Calculated properties

| crystal | symmetry | case | functional | volume per atom [Å^3/atom] | experiment |
|---|---|---|---|---|---|
| ordered BaPdSi₀.₅Ge₂.₅ | No. 38 | - | DFT (r2SCAN) | 21.4 | - |
| Sc2ZnIn | P4/mmm | - | DFT-PBEsol | 19.7 | - |
| Sr2AlNbO6 | Fm-3m | +0.8% uniaxial strain along [110] | PET-OMat-S (machine-learned potential) | 12.3 | - |
| Zn2P | C2/m | - | DFT (r2SCAN) | 15.9 | - |
| NS | No. 14 | 3 GPa | PET-OMat-S+D3(BJ) (machine-learned potential) | 14.5 | - |
| cubic GeSe | - | - | MACE-MPA-0 (machine-learned potential) | 22.7 | GeSe (Pnma): volume 22.91 Å³/atom (diffraction) |
| TiTaGeSi₃ | No. 5 | - | r²SCAN+D3(BJ) | 14.4 | - |
| intermetallic CaMgZn₂Al | No. 119 | +0.75% isotropic strain within the (001) plane | PET-OMat-S (machine-learned potential) | 21.1 | - |